First-principles data

With r2SCAN meta-GGA, we obtain for a (211)-oriented surface of PtS-type platinum monoxide a surface energy of 1.2 J/m2.
With GGA-PBEsol, we obtain for MgHfO2 (P6_3/mmc) a magnetic moment of 0.0 μB/atom.
With GGA-PBEsol, we obtain for LaAsO (Cmcm) a calculated band gap of 0.0 eV.
Calculations on dicalcium plumbide (Ca2Pb) (Pnma) with r²SCAN+rVV10 yield a bulk modulus of 31 GPa.
Calculations on BaPbV2O7 (P2_1/c) with r²SCAN+rVV10 yield a shear modulus of 26 GPa and a Young's modulus of 66 GPa.
Calculations on Lu9Cr3Sb4O28 (P2) with r²SCAN+U yield a formation energy of -3.0 eV/atom.
Calculations on 1T-iridium ditelluride with r²SCAN, for the best-conducting or the mean polarisation (remark: above a zero of ε1 at 1.87 eV that is too damped to count) yield an energy of the lowest plasmon for the best-conducting or the mean polarisation of 8.72 eV.
Calculations on WP6F18 (R-3) with BSE on r²SCAN yield a linear dichroism of the P K edge of 0.05 Mb and a depth of the P K edge's first peak under the conduction band by the Bethe-Salpeter equation of 4.0 eV.
With r2SCAN meta-GGA, we obtain for Eu2FeH6 (Fm-3m) (remark: without scattering by spins) a lattice thermal conductivity along a at 300 K by the Boltzmann equation in r2SCAN of 12.74 W/(m K), a lattice thermal conductivity along b at 300 K by the Boltzmann equation in r2SCAN of 12.74 W/(m K), a lattice thermal conductivity along c at 300 K by the Boltzmann equation in r2SCAN of 12.74 W/(m K), a mean lattice thermal conductivity with one isotope of each element at 300 K by the Boltzmann equation in r2SCAN of 12.88 W/(m K) and a lattice thermal conductivity in its best direction at 300 K by the Boltzmann equation in r2SCAN of 12.74 W/(m K).
Calculations on lithium peroxide (Li2O2) (P-6m2) with r²SCAN, harmonic yield a lowest optical phonon at Γ (negative if imaginary) by r2SCAN of 251 cm⁻¹, a highest phonon at Γ without the LO shift by r2SCAN of 841 cm⁻¹, a lowest phonon among the waves that double the cell (negative if imaginary) by r2SCAN of 70 cm⁻¹, a most imaginary phonon (negative, or 0 if there is none) by r2SCAN of 0 cm⁻¹, a top of the phonon spectrum by r2SCAN of 843 cm⁻¹ and a mean phonon frequency by r2SCAN of 401 cm⁻¹. As measured, Li2O2 (P63/mmc) has a highest zone-centre phonon of 790 cm⁻¹ (powder, Raman).
Calculations on Cu7AuAl16 (Fm-3m) with r2SCAN meta-GGA yield a resistivity at 300 K of 6 μΩ cm.
Calculations on titanium tin carbide MAX phase (P6_3/mmc) with GGA-PBEsol yield a shear modulus of 101 GPa and a Young's modulus of 248 GPa. Measurements on it find a shear modulus of 83.9 GPa and a Young's modulus of 207.4 GPa.
Calculations on PdSiSe (Pca2_1) (temperature: 900, bands: hse06, carriers: holes, doping: 19) with strained cells' levels (r²SCAN, without spin-orbit coupling) yield a holes' deformation potential of 1.9 eV.
With r2SCAN meta-GGA, we obtain for a (110)-oriented surface of TiSn6O8 (F-43m) an ionization potential of 5.5 eV.
With r2SCAN meta-GGA, we obtain for a (011)-oriented surface of La2Pd3Si5 (Ibam) a surface energy of 1.3 J/m2.
With r2SCAN meta-GGA, we obtain for MgGaAlSiN4 (I-4) a magnetic moment of 0.0 μB/atom.
Calculations on Ba3Fe3TaSi2O14 (P321) with r²SCAN+U yield a formation energy of -2.8 eV/atom.
Calculations on Tl3HfS2 (R3m) with r²SCAN+rVV10 yield a volume of 26 Å³/atom.
Calculations on IrSn (P-62m) with r2SCAN meta-GGA yield a volume of 20 Å³/atom. Experiment gives IrSn (P63/mmc) a volume of 19.05 Å³/atom (diffraction).
With HSE06 hybrid DFT, we obtain for Zn5BeSe4Br4 (P-42m) a formation energy of -1.0 eV/atom.
Calculations on L21 MnCo2As with GGA-PBEsol yield a phonon-limited resistivity at 300 K along the best direction of 12.01 μΩ cm, a mean spin polarisation of a current that phonons alone scatter of 86 %, a size of the mean spin polarisation of a current that phonons alone scatter of 86 % and a largest spin polarisation along any direction of a current that phonons alone scatter of 86 %.
Calculations on LiCaN (Pca2_1) with r2SCAN meta-GGA yield a density of 2.38 g/cm³, an energy above competing phases of 45 meV/atom and a cohesive energy of 3.55 eV/atom.
With r²SCAN+U, we obtain for CoGeO3 (C2/c) a free path beyond which half of the heat is carried at 300 K by the Boltzmann equation in r2SCAN+U of 65.6 nm and a share of the heat-carrying phonons' scattering that is by four-phonon collisions at 300 K by the Boltzmann equation in r2SCAN+U of 4.8 %.
With GGA-PBEsol, we obtain for Cu3Si (Pm-3m) a formation energy of -0.1 eV/atom. Experimentally, Cu3Si (phase not stated) has a formation enthalpy of -13.6 kJ/mol.